Calculations on the (110) facet of Pd3Te2 [Cmcm] with DFT (r2SCAN) yield a work function φ of 4.82 eV.
Calculations on PbTiO4 [P2/c] with DFT (r2SCAN) yield a D_calc of 7.45 g cm⁻³, a ΔE vs. competing phases of 9 meV/atom and an atomisation energy per atom of 5.28 eV per atom.
With hybrid DFT (HSE06), we obtain for TlGeIO6 [P312] a theoretical band gap of 3.00 eV.
With DFT (r2SCAN), we obtain for LuPaO4 [P4/mmm] (remark: without LO-TO splitting) a top zone-centre optical mode of 636 1/cm.
With DFT (r2SCAN), we obtain for NaNi2Ga [Fm-3m] a maximum on-site magnetic moment of 0.23 μB, a μ_0M_s of 0.08 T, a magnitude of the spin polarization at the Fermi level of 44 % and an energy of the lowest non-ferromagnetic order relative to the ferromagnetic state of 8 meV per magnetic atom.
With DFT (r2SCAN), we obtain for LaLuCu2 [Fm-3m] an enthalpy of formation of -0.15 eV per atom.
With r2SCAN+rVV10, we obtain for ScPSe [Pnma] a magnetization M of 0.00 μB/atom.
Calculations on Y2Hf4W9Re3 [P-3m1] with DFT (PBE) yield a cell volume per atom of 18.7 A^3/atom.
Calculations on Cs2AgBiBr6 [Fm-3m] with r2SCAN+rVV10 yield a D_calc of 4.97 g cm⁻³, a ΔE vs. competing phases of -5 meV/atom and an atomisation energy per atom of 2.92 eV per atom.
Calculations on the (11-21) facet of ScRuSi [P-62m] with PET-MAD yield a transition-state energy for N2 dissociation (MLIP energies and geometries) of -0.04 eV, a MLIP molecular adsorption energy of N2 (MLIP-relaxed structures) of -1.01 eV and a machine-learned force field (MLFF) energy of side-by-side N2 dissociation products at MLFF-optimized geometries of -2.08 eV.
With an estimate of Ce³⁺'s light (PBEsol ΔSCF and a learned potential's force constants), we obtain for Ca2SiO4 [Fddd] an estimated ΔE_Stokes(Ce³⁺) of 0.40 eV and an estimated bandwidth of each component of the Ce³⁺ emission doublet at room temperature of 257 meV.
Calculations on LiOs [P4/nmm] with DFT (PBE) yield a cell volume per atom of 14.6 A^3/atom.
Calculations on hydrogen in an interstitial position in Ta4WC5 [I4/m] with DFT (r2SCAN) yield a binding energy of a single interstitial H atom of -1.62 eV, a relaxation volume Ω_rel of an interstitial hydrogen atom of 5.9 Å3 and a change in total magnetization of the cell upon insertion of one H atom of 0.00 μB.
Calculations on ScNiP [Pnma] with DFT (r2SCAN) yield a theoretical band gap of 0.00 eV.
With DD-r2SCANH, we obtain for C5H3O4 [P2_1/c] an Eg^dir − Eg (DD-r2SCANH) of 0.00 eV.
Calculations on ScPS4 [P-1] with r2SCAN+rVV10 yield a magnetization M of 0.00 μB/atom.
With DFT (r2SCAN), we obtain for Ta2N3F [C2/m] an enthalpy of formation of -1.66 eV per atom.
Calculations on Si(001) + 3 F (structure 951291) with DFT (r2SCAN) yield an energy relative to the initial configuration of -1.39 eV.
With VASP (PBEsol with hybrid band edges), we obtain for GaP, doped with 10^17 cm⁻³ Mg, grown at 700 °C with anion share 0.7 a log₁₀(p/cm⁻³) of 16.98, a decimal logarithm of the compensation charge density in cm⁻³ of 14.68, a common logarithm of the solubility per cubic centimeter of 17.26 and a supersaturation expressed as a chemical potential difference of -0.0998 eV.
Calculations on HfO2: polar orthorhombic HfO2 with 1 La and 2 O added, and 1 Hf removed, in charge state −1, structure 2738e9 with our DFT code (PBEsol) yield an energy relative to the initial configuration of 0.30 eV.
With DFT (r2SCAN), we obtain for BaYS2 [R-3m] a cell volume per atom of 26.1 A^3/atom.
Calculations on ThSF2 [Cmcm] with DFT (r2SCAN) yield a magnetization M of 0.00 μB/atom.
With DFT (r2SCAN), we obtain for LaFeCoSi2 [I-4m2] a maximum on-site magnetic moment of 1.42 μB, a μ_0M_s of 0.00 T and a magnitude of the spin polarization at the Fermi level of 0.0 %.
Calculations on MgIr2Se4 [Fd-3m] with DFT (r2SCAN) yield a cell volume per atom of 21.6 A^3/atom.